DFT results

[r²SCAN] Co9GeSi2 in Pmmn: incompressibility = 214 GPa
[r²SCAN] Ti8TaW11N20 in Pm, #6: incompressibility = 361 GPa
[r2SCAN+rVV10] Mo2SiS6 in Aem2, #39: incompressibility = 31 GPa
[r2SCAN+U+rVV10] Fe2Si4O11 in P-1, #2: incompressibility = 67 GPa
[r2SCAN+D4] 1T-GeS2 in P-3m1, #164: incompressibility = 40 GPa [experimental value: GeS2 (amorphous): bulk modulus 13.5 GPa]
[r2SCAN+rVV10] In3SbSe3 in Pnma, #62: incompressibility = 31 GPa
[r²SCAN] spinel ZnCr2O4: incompressibility = 200 GPa [experimental value: bulk modulus 183.1 GPa (spinel)]
[r2SCAN+rVV10] MgF2 in P2/m, #10: incompressibility = 45 GPa [experimental value: MgF2 (rutile, P42/mnm): bulk modulus 101.6 GPa (isothermal, ultrasonic)]
[r²SCAN] Al2Te3 in Cc, #9: incompressibility = 25 GPa
[r2SCAN+rVV10] Sb2Se3 in P21/m, #11: incompressibility = 27 GPa [experimental value: Sb2Se3 (Pnma): bulk modulus 30 GPa (powder, pressure-volume equation of state)]
[r²SCAN] Na3Pt4Ga7 in Immm: incompressibility = 61 GPa
[r²SCAN] Y2V2O7 in Fd-3m: incompressibility = 211 GPa
[r2SCAN+rVV10] Ba2PdHO2 in Immm, #71: incompressibility = 88 GPa
[r2SCAN+U] Ba3PdV4(PO4)8 in C2/m, #12: incompressibility = 75 GPa
[r2SCAN+rVV10] TlPaO3 in Pm-3m, #221: incompressibility = 151 GPa
[r²SCAN] NaHf2Al3C3Sb2 in P63/mmc, #194: incompressibility = 103 GPa
[r2SCAN+rVV10] zincblende MgS: incompressibility = 61 GPa [experimental value: MgS (Fm-3m): bulk modulus 78.9 GPa]
[r2SCAN+U] RbVF4 in P-62m, #189: incompressibility = 36 GPa
[r²SCAN] CoNi4Cu11 in P4/mmm, #123: incompressibility = 180 GPa
[r²SCAN] SrSn3O4 in P-62c: incompressibility = 44 GPa
[r²SCAN] La2O3 in R-3m, #166: incompressibility = 118 GPa [experimental value: La2O3 (P-3m1): bulk modulus 102 GPa (powder, high-pressure X-ray diffraction)]
[r²SCAN] RbZnGaSb2O8 in P42/m, #84: incompressibility = 127 GPa
[r²SCAN] NbO2 in P21/c, #14: incompressibility = 225 GPa [experimental value: NbO2 (tetragonal, I41/a): bulk modulus 234.19 GPa (296 K, isothermal, Hill average from single-crystal constants, ultrasonic pulse)]
[r2SCAN+rVV10] Mg3CrGa12As16 in I-43m, #217: incompressibility = 67 GPa